Computed values

crystal; symmetry; system; method; remark; result; measured
PdS2; Pbca, #61; substitutional Au impurity at the Pd site, 1 in 8; PBE+D3(BJ); doubtful; DOS near EF (about ±0.4 eV) 0.310 states/eV per atom; -
FeNi2; I4/mmm, #139; -; MEAM (force field); -; "Voigt–Reuss–Hill shear modulus 70.00 GPa; VRH Young's modulus 185.7 GPa; elastic stiffness constant C11 347.1 GPa; elastic stiffness constant C12 78.79 GPa; elastic stiffness constant C13 109.3 GPa; elastic stiffness constant C33 311.4 GPa"; -
InGaSSe; R3m; sheet, 2 layers; PBE+D3(BJ); -; cleaving energy 0.32 J/m2; -
ordered Ga0.8Al0.2Sb; R3m, #160; -; PBE; -; heat of formation -0.16 eV atom⁻¹; -
B1 HfN; -; (001) facet, 15.9 Å film; PBE; -; DOS near EF (about ±0.2 eV) 0.322 states/eV per atom; -
CoRu; P4/mmm, #123; -; r2SCAN+rVV10; -; "DOS near EF (about ±0.2 eV) 1.160 states/eV per atom; mean Fermi velocity ⟨vF⟩ 4.407 10⁵ m/s; spin polarization near the Fermi level -20.61 %"; -
In2O3; C2/m, #12; (100) facet, 11.6 Å film; PBE; -; ionization potential (IP) 6.30 eV; In2O3 (Ia-3): ionisation energy = 8.15 eV
chalcopyrite CuAlS2; -; -; LDA; -; heat of formation -0.95 eV atom⁻¹; -
delta-TiN; -; -; PBE; -; "DOS near EF (about ±0.2 eV) 0.429 states/eV per atom; mean Fermi velocity ⟨vF⟩ 6.954 10⁵ m/s"; -
TiNb4AlC2; P-6m2; -; PBEsol; -; heat of formation -0.46 eV atom⁻¹; -
alpha-NaS; P-62m, #189; -; PBE; -; "length of lattice vector a 7.671 Å; cell length c 5.383 Å; ρ 2.000 g/cm^3; mean nearest-neighbour (NN) spacing 2.523 Å; min. internuclear distance 2.137 Å"; a = 7.629, c = 5.394 Å (X-ray rotation and powder photographs), density = 2.01 g/cm³ (α, Na2O2 type)
AuGaO2; P6_3/mmc, #194; substitutional Zn impurity at the Ga site, 25% Zn; PBE; -; DOS near EF (about ±0.4 eV) 0.259 states/eV per atom; -
ordered FeAl0.5Ga0.5F5; C2/m, #12; -; PBE; -; average distance between Al and its 6 nearest neighbours 1.823 Å; -
ordered Ge0.25Si0.75O2; P2/m, #10; neutral Si vacancy defect (site 1 of 2), 48-atom cell; r2SCAN; -; "total magnetization of the cell 3.958 Bohr magnetons; largest atomic spin magnetic moment 0.484 Bohr magnetons"; -
K2PdCl4; P4/mmm; neutral Pd vacancy, 28-atom cell; r2SCAN; -; "average displacement of first-nearest-neighbor atoms away from the defect site 0.145 Å; maximum change in position of a host atom 0.170 Å"; -
NiAs2; -; (001) film, about 9 Å thick, with Fe for the outermost Ni; PBEsol; -; computed band gap Eg 0.00 eV; -
ordered Hf0.5Zr0.5O2; P2_1/m, #11; (010) facet, 3.6 Å film; PBE; -; electron affinity 2.46 eV; -
AlBNAs; R3m, #160; -; PBEsol; -; computed direct band gap 0.567 eV; -
NbWS2Se2; P-6m2; Cl substituting for Se, 12.5% Cl; rev-vdW-DF2; -; DOS near EF (about ±0.4 eV) 0.300 states/eV per atom; -
CaCd2As2; P-3m1; (11-20) surface, 6.7 Å film; BLYP; doubtful: it includes the strain energy of another functional's geometry; surface energy 0.45 J/m2; -
ordered Hf0.25Zr0.25Ti0.5O2; Pm, #6; -; PBEsol; -; "Voigt–Reuss–Hill shear modulus 23.35 GPa; VRH Young's modulus 59.60 GPa; ZrTiO4–HfTiO4 mixing energy (Pmc21 endmembers as reference) 0.113 meV atom⁻¹"; -
ordered AlP0.2As0.8; I-4m2, #119; substitutional Sn impurity at the Al site (site 3 of 3), 1 in 25; optB88-vdW; -; "computed largest energy gap near the Fermi level 1.587 eV; computed energy gap between occupied and unoccupied states 0.000 eV"; -
NbSiC2; P6_3mc, #186; -; PBEsol; -; DOS near EF (about ±0.2 eV) 0.428 states/eV per atom; -
ordered Sc0.6In0.2Al0.2N; Cm, #8; substitutional Hf impurity at the Sc site (site 1 of 3), 1 in 9; r2SCAN; -; "length of lattice vector a 9.951 Å; b-axis length 4.495 Å; cell length c 7.012 Å; doped-site bond distance d_avg, averaged over the 6 nearest neighbours 2.211 Å; volumetric strain based on volume per atom 0.147 %"; -
ZnSiCS; R3m, #160; ultrathin sheet, 2 layers; LDA; doubtful; work function 4.36 eV; -
rhombohedral CrCl3; R-3, #148; ultrathin sheet, 1 layer; rev-vdW-DF2; -; ionization potential (IP) 6.77 eV; -
TiS2; P-3m1, #164; ultrathin sheet, 4 layers; optB86b-vdW; doubtful: the average over energy may be far from the value at the Fermi level itself, and can even change the other way; DOS near EF (about ±0.2 eV) 0.169 states/eV per atom; -
ordered ThSe1.5S1.5; Pm, #6; -; MACE-MPA-0+D3(BJ) (machine-learned potential); doubtful; ThSe3–ThS3 mixing energy (P21/m endmembers as reference) 26.41 meV atom⁻¹; -
HgSe; R3m, #160; substitutional As impurity at the Se site, under -1.2% of biaxial strain in the (111) plane, 1 in 16; MACE-MPA-0 (machine-learned potential); -; substitutional energy 0.82 eV; -
Si2CGe; R3m, #160; neutral C on the Ge site, 28-atom cell, from the pure elements; r2SCAN; -; E_form -1.13 eV; -
ScInGa2O6; R3, #146; -; MACE-MPA-0 (machine-learned potential); -; "elastic stiffness constant C44 63.46 GPa; max. Γ phonon freq. (computed cell) 612.7 cm-1; VRH Poisson's ratio 0.307; vL (polycrystal) 6.577 km s⁻¹; transverse sound velocity vt of the polycrystalline aggregate 3.467 km s⁻¹; elastic-constant Debye temperature TD 515.8 K"; -
K2PdBr4; P4/mmm, #123; -; PET-OMAD-S (machine-learned potential); -; cell volume per atom 33.1 Å³ per atom; volume = 33.79 Å³/atom (diffraction)